DFT results

L12 Fe3Ge
functional: DFT-PBEsol
density of states within about 0.4 eV of the Fermi level: 0.927 states/eV per atom
spin polarisation near the Fermi level: -52.25 %
largest spin moment on one atom: 2.140 μB
lab value: ordered moment 2.2 μB (for Fe, magnetization and Mossbauer spectroscopy)

Mn2VS4 in C2/m
functional: DFT-PBEsol
net magnetic moment: 0.7 μB/atom

Cu6GeZn5 in P2/m, #10
functional: DFT-r2SCAN
density of states within about 0.4 eV of the Fermi level: 0.226 states/eV per atom

AlNbO4 in C2/c, (010) surface, 5.0 Å film
functional: SOGGA
ionization energy: 6.7 eV

Mg3Cd5Te8 in Pm, neutral Mg vacancy (site 2 of 3), 32-atom cell, from the pure elements
functional: r2SCAN+D3(BJ)-ATM
remark: doubtful: it includes the strain energy of another functional's geometry
formation energy: 4.1 eV

As2CaFeNi in I-4m2, #119
functional: DFT-HSE06
remark: not the ground state
density of states within about 0.2 eV of the Fermi level: 0.340 states/eV per atom
spin polarisation near the Fermi level: -17.77 %
largest spin moment on one atom: 3.039 μB

CaYRh2 in P4/mmm, (110) surface, 7.1 Å film
functional: DFT-HSE06
density of states within about 0.2 eV of the Fermi level: 0.488 states/eV per atom

YScAlInN4 in P2/m
functional: DFT-PBEsol
mean electronic relative permittivity: 8.532
long-wavelength refractive index (mean over directions): 2.921

AtIN2Zr2 in C2/c, #15
functional: r2SCAN+D3(BJ)
formation energy: -1.8 eV/atom

zircon-type CrLuO4, (110) face, d_slab = 7.4 Å
functional: MACE-MPA-0 (machine-learned potential)
surface energy: 0.8 J/m2

Mg14NiSn in Amm2, #38, neutral vacant Mg site (VMg) (site 2 of 7), pure-element reservoirs, 32-atom supercell
functional: DFT-r2SCAN
formation energy: 0.9 eV

CuN2P in I-42d, #122, Sn substituting for P (SnP), 1 in every 10 substituted
functional: rVV10+U
net spin moment of the cell: 1 μB
largest spin moment on one atom: 0.097 μB

NbPd14Zn in P4/mmm, #123
functional: DFT-r2SCAN
density of states within about 0.4 eV of the Fermi level: 0.935 states/eV per atom

CaSn2BiSb in P21/m
functional: DFT-PBEsol
density: 7.287 g/cm³
mean distance to the nearest neighbour: 3.231 Å
mean distance from Bi to its 12 nearest neighbours: 3.494 Å
mean distance from Sb to its 12 nearest neighbours: 3.437 Å

ordered Mo0.25W0.75Pt2 in C2/m, #12
functional: DFT-r2SCAN
density of states within about 0.4 eV of the Fermi level: 0.514 states/eV per atom
energy of mixing from WPt2 and MoPt2 in the Immm structure: -0.862 meV/atom

CaO6V2 in C2/c, #15, (001) face, d_slab = 8.3 Å
functional: r2SCAN+D3(BJ)
ionization energy: 7.0 eV

M-O4TaY in C2/c, #15, Al substituting for Ta (AlTa), 1 in every 4 substituted
functional: MS1
net spin moment of the cell: 2 μB
largest spin moment on one atom: 0.627 μB

CuS7SiY3 in P63, #173, Sb substituting for S (SbS) (site 2 of 3), 1 in every 14 substituted
functional: DFT (LDA)
remark: doubtful: the moment doesn't fit the electron count, so bands are partly filled on this k-mesh
net spin moment of the cell: 0.701 μB
largest spin moment on one atom: 0.327 μB

Sc2Se2Te in Immm
functional: SG4
bulk modulus: 45 GPa

AlPt3 in I4/mcm, #140, Sb substituting for Pt (SbPt) (site 1 of 2), 1 in every 24 substituted
functional: r2SCAN+SOC
density of states within about 0.4 eV of the Fermi level: 0.378 states/eV per atom

AgSbSn in F-43m, #216, (110) face, d_slab = 11.9 Å
functional: DFT-HSE06
computed band gap: 0.0 eV

Si3Ti2 in Fmmm, #69, Sc substituting for Ti (ScTi) (11-fold site), 1 in every 12 substituted
functional: SevenNet-l3i5 (machine-learned potential)
substitution energy: -0.3 eV

ordered Sn0.5Ge0.5In2Se4 in R3m, #160, neutral In-on-Se antisite defect (InSe) (next to 1 Ge and 3 In), pure-element reservoirs, 28-atom supercell
functional: DFT-PBEsol
formation energy: 1.2 eV

CoSi2Ti2 in P4/mbm, #127, (100) face, d_slab = 8.8 Å
functional: DFT-r2SCAN
work function: 4.1 eV

Cd4SiGe3P4As4 in P1
functional: LAK
remark: doubtful: it includes the strain energy of another functional's geometry
formation energy: -0.2 eV/atom

Sb6Se2Te7 in Cm, #8, nanosheet, 2-layer
functional: mTASK
remark: doubtful
ionization energy: 4.5 eV

AlCuNbNi in F-43m, #216
functional: SevenNet-0 (machine-learned potential)
formation energy: -0.3 eV/atom

ordered AlP0.6As0.2Sb0.2 in R3m, #160
functional: DFT-HSE06
computed widest gap near the Fermi level: 0.721 eV
computed gap between filled and empty levels: 0.721 eV

isoferroplatinum (FePt3), Rh substituting for Fe (RhFe), 1 in every 8 substituted
functional: AM05
remark: not the ground state
density of states within about 0.4 eV of the Fermi level: 1.140 states/eV per atom
spin polarisation near the Fermi level: -31.09 %
net spin moment of the cell: 29.05 μB
largest spin moment on one atom: 3.265 μB

InLaOSe2 in Aem2, #39, (110) face, d_slab = 10.6 Å
functional: DFT-PBEsol
electron affinity: 4.0 eV

Mg6Se4TeS in Cm
functional: DFT-r2SCAN
volume: 27 Å³/atom

Ir4PbSn3 in Imm2, #44
functional: MACE-MPA-0 (machine-learned potential)
shear modulus (Hill average): 53.29 GPa
Young's modulus (Hill average): 143.6 GPa
highest zone-centre vibration of the computed cell: 166.6 cm⁻¹
energy of mixing from IrSn and IrPb in the P63/mmc structure: 1.366 meV/atom
Poisson's ratio (Hill average): 0.347
longitudinal speed of sound in a polycrystal: 4.096 km/s